NaZnSb (space group P4/nmm) / r2SCAN+rVV10 / volume: 23.8 Å³ per atom [lab value: volume = 24.61 Å³/atom (diffraction)]
KCu2Se2 (space group I4/mmm) / r2SCAN+rVV10 / density: 5.15 g/cm³ / cohesive energy: 3.56 eV/atom / states at Fermi level: 0.502 per eV per atom
tetragonal RhSr2Tl7 (space group P4mm, No. 99) / r2SCAN meta-GGA / net moment: 0.00 μB per atom
MgGa2S4 (space group I-4) / r2SCAN meta-GGA / density: 3.12 g/cm³ / energy above competing phases: 6 meV/atom / cohesive energy: 3.82 eV/atom
NaTlO (space group Cm) / r2SCAN+rVV10 / volume: 18.9 Å³ per atom
ZrReBe (space group Pnma) / DFT (PBEsol) / density: 10.86 g/cm³ / states at Fermi level: 0.62 per eV per atom
Li3ZnSi2 (space group R3m) / r2SCAN meta-GGA / volume: 16.4 Å³ per atom
cubic AsPtY (space group F-43m, No. 216) / r2SCAN meta-GGA / volume: 21.4 Å³ per atom
tetragonal Ba3O5SSc2 (space group P4/mmm, No. 123) / r2SCAN meta-GGA / static permittivity: 25.6
rhombohedral AlCoO6Sm2 (space group R-3, No. 148) / r2SCAN+U, quasi-harmonic to first order / mean linear thermal expansion at 300 K by r2SCAN+U: 8.4 10⁻⁶/K / mean linear thermal expansion from 300 to 1000 K by r2SCAN+U: 10.0 10⁻⁶/K / mean Grüneisen parameter at 300 K by r2SCAN+U: 1.77 / thermal pressure coefficient at 300 K by r2SCAN+U: 5.24 MPa/K
trigonal Ga2PtRa4 (space group P-3m1, No. 164) / r2SCAN meta-GGA / computed band gap: 0.00 eV
tetragonal KLiS (space group P4/nmm, No. 129) / strained cells' levels (r2SCAN, without spin-orbit coupling) / holes' deformation potential: 1.6 eV
orthorhombic BrGaTe (space group Pnnm, No. 58) / r2SCAN+rVV10 / net moment: 0.00 μB per atom
KLiZn2As2 (space group P-3m1) / HSE06 hybrid DFT / computed least direct gap: 1.19 eV
SrMg2Ag (space group Cmcm) / r2SCAN, for the best-conducting or the mean polarisation / energy of the lowest plasmon for the best-conducting or the mean polarisation: 8.65 eV
orthorhombic BaCaF4 (space group Cmc21, No. 36) / r2SCAN, for one domain at 0 K / size of the longitudinal piezoelectric coefficient d along c: 20.8 pC/N
triclinic Cu4Ru2Y9 (space group P-1, No. 2) / r2SCAN meta-GGA / volume: 23.7 Å³ per atom
orthorhombic LaS3Sc (space group Pnma, No. 62) / r2SCAN+rVV10 / lowest optical vibration at Γ: 58 cm⁻¹ / highest vibration at Γ, with the longitudinal shift: 397 cm⁻¹ / lowest polar vibration: 84 cm⁻¹ / static birefringence: 0.19
hexagonal CsLa2Te3 (space group P-6m2, No. 187) / BEEF-vdW / net moment: 0.14 μB per atom
BaCuScTe3 (space group Cmcm) / an independent-particle absorption spectrum (r2SCAN, shifted to HSE06's gap) (remark: by direct transitions alone, 0.39 eV above the indirect gap) / photon energy at which absorption reaches 1 per μm: 1.30 eV
orthorhombic Ag2K2SnTe4 (space group Fmm2, No. 42) / HSE06 hybrid DFT / computed least direct gap: 0.99 eV
tetragonal Li2O4SrTi (space group I-42m, No. 121) / r2SCAN meta-GGA / hydrostatic piezoelectric coefficient: 0.0 pC/N / largest piezoelectric shear coefficient: 25.5 pC/N / largest coupling of a shear thickness vibration: 12.9 %
monoclinic H4TaV3 (space group C2/m, No. 12) / r2SCAN meta-GGA / net moment: 0.00 μB per atom
orthorhombic B2MoTi3 (space group Amm2, No. 38) / r2SCAN meta-GGA / energy of formation: -0.57 eV per atom